Crystal	Space group	System	measured	Functional	Remark	Result
ordered Ga0.4Al0.6As0.8P0.2	R3m	-	-	SevenNet-0 (machine-learned potential)	-	average volume per atom 23.0 Å³/atom
CaCuOS	Cmcm	-	-	MACE-MPA-0 (machine-learned potential)	doubtful: it relaxed to a cell whose proportions differ from the given one's by over 8%	bulk modulus K 82 GPa
W3Zr2N5	I4/mmm	-	-	DFT (PBE)	-	D(E) averaged from about 0.2 eV below to about 0.2 eV above E_F 0.551 states/eV per atom
TaCrTe4	P2/m	+2% strain along [010], no Poisson relaxation	-	DFT-LDA	-	net magnetization 0.43 Bohr magnetons per atom
IrTi3Si4	Pm	(001) plane strained biaxially by +1%	-	MACE-MPA-0 (machine-learned potential)	-	strain energy E_s 1.675 meV per atom; mean in-plane stress (negative in compression) 1.857 GPa
L12 FePd3	Pm-3m	-	a = 3.854 Å (ordered AuCu3 type, 296 K, X-ray powder diffraction)	DFT (PBE)	-	crystallographic density D_x 10.58 g/cm^3; mean nearest-neighbour distance 2.751 Å; lattice parameter along the a axis 3.890 Å; average distance from the Pd site to its 12 nearest neighbors 2.751 Å
PbCo3C	Pm-3m	-	-	DFT (PBEsol)	-	E_f 0.19 eV per atom
Mn2Zr	P6_3/mmc	with the lattice vectors of TiMn2	-	DFT (PBEsol)	-	D(E) averaged from about 0.4 eV below to about 0.4 eV above E_F 1.257 states/eV per atom
hexagonal cadmium telluride	-	-	CdTe (F-43m): shear modulus = 14 GPa (polycrystal, 298 K), Young's modulus = 36.5 GPa	Stillinger-Weber (force field)	-	Hill shear modulus 19.95 GPa; polycrystalline Young's modulus (Hill) 51.79 GPa; c11 70.63 GPa; c12 30.39 GPa; c13 26.98 GPa; c33 74.15 GPa
ZnCd5S3Se3	P3m1	(0001) in-plane biaxial strain of +1%, no out-of-plane cell relaxation	-	Stillinger-Weber (force field)	-	strain energy E_s 2.384 meV per atom; mean in-plane stress (negative in compression) 1.487 GPa
ordered Ta0.25Nb0.75C	C2/m	-	-	DFT (PBEsol)	-	average volume per atom 11.0 Å³/atom
Sn3Sr2BaO9	P-3m1	-	-	DFT (PBEsol)	-	crystallographic density D_x 6.600 g/cm^3; mean nearest-neighbour distance 2.200 Å; lattice parameter along the a axis 5.778 Å; c lattice constant 7.071 Å; average distance from the Sn site to its 6 nearest neighbors 2.043 Å